Calculations on cubic PbHfO3 (Pm-3m) (at 2 GPa) with GGA-PBEsol yield a theoretical Eg of 2.35 eV. In experiments on PbHfO3 (perovskite, Pbam) at ambient pressure, the band gap is 3.4 eV (optical measurement).